DFT results

rhombohedral Rb4PtAs2 (R-3m, #166) by r2SCAN → volume 40.1 Å³ per atom
tetragonal MgFeSn (P4/nmm, #129), up-up-down-down magnetic structure by PBEsol → mean distance to the nearest neighbour 2.724 Å
Ag2Se (Pn-3m) by r2SCAN → theoretical band gap 1.72 eV [expt.: Ag2Se (P212121): band gap 0.15 eV]
tetragonal SrPd2CdAl (I-4m2, #119), with the lattice vectors of SrPd2GaAl by r2SCAN → bulk modulus 103 GPa
tetragonal VAsO5 (P4/nmm, #129), with the lattice vectors of VPO5 by TASK → median energy of the optical transitions 7.554 eV
monoclinic WV2O6 (C2, #5), ISPIN = 1 by PBEsol → volume 19.6 Å³ per atom [expt.: WV2O6 (P42/mnm): volume 10.54 Å³/atom (diffraction)]
orthorhombic Ti5Mg3 (Cmmm, #65) by rMS-RPBEl → formation energy 0.21 eV per atom
Ag3TeSe4 (Cmmm), +1% uniaxial strain along [001] by LDA (remark: doubtful) → density of states within about 0.4 eV of the Fermi level 0.462 states/eV per atom
triclinic ZrTa3Pt2Ge4 (P1, #1), P1 configuration, 50% heteroatomic pairs by r²SCAN+D3(BJ)-ATM → density of states within about 0.4 eV of the Fermi level 0.407 states/eV per atom
trigonal Zr2PdMn3Al2 (P3m1, #156) by LDA → density of states within about 0.2 eV of the Fermi level 1.129 states/eV per atom, spin polarisation near the Fermi level -33.90 %, largest spin moment on one atom 3.170 μB
cubic CmO2 (Fm-3m, #225), -0.5% (111) biaxial strain by PBEsol → volume 12.7 Å³ per atom
Ta3Ti3In2 (I4mm) by PBEsol → formation energy -0.13 eV per atom
orthorhombic Mn14FeSn (Amm2, #38) by PBEsol (remark: doubtful) → theoretical band gap 0.00 eV
B3Al5As3Sb5 (R3m) by PBEsol → bulk modulus 68 GPa
C16H4Br4N4 (P-1), +2.4% biaxial strain in the (100) plane by r²SCAN+D4 (remark: doubtful) → hole mass (harmonic mean over directions) 1.514 m_e
triclinic HfPtSe4 (P1, #1) by r²SCAN+D3(BJ) (remark: doubtful) → mean electron effective mass 0.71 electron masses
CaInCl3 (R3m) by G0W0+BSE → binding energy of the lowest direct exciton 0.659 eV, energy of the lowest bright exciton 5.459 eV, refractive index at 589 nm with excitons 1.872
monoclinic Ba6Au3Sb2As (C2/c, #15) by HSE06 → energy relative to the Immm order -0.058 meV/atom
orthorhombic MgGa2GeN4 (Pmm2, #25) by r2SCAN → volume 11.7 Å³ per atom
tetragonal Au7Cu (I4/mmm, #139) by r2SCAN → volume 16.9 Å³ per atom
La3ScSb5 (P63/mcm) by r2SCAN (remark: doubtful: the k-mesh, or the interpolation on it, may be too coarse) → density of states within about 0.4 eV of the Fermi level 0.330 states/eV per atom
Nb8Co (I4/mmm) by MACE-MPA-0 (machine-learned potential) → bulk modulus 189 GPa
monoclinic Rb4IrS4 (C2/m, #12), with the lattice vectors of Cs4IrS4 by PBEsol → bulk modulus 11 GPa
Mn2Pd4SiGe (Amm2), spins alternating (110) planes by r2SCAN → density of states within about 0.4 eV of the Fermi level 0.364 states/eV per atom, largest spin moment on one atom 4.082 μB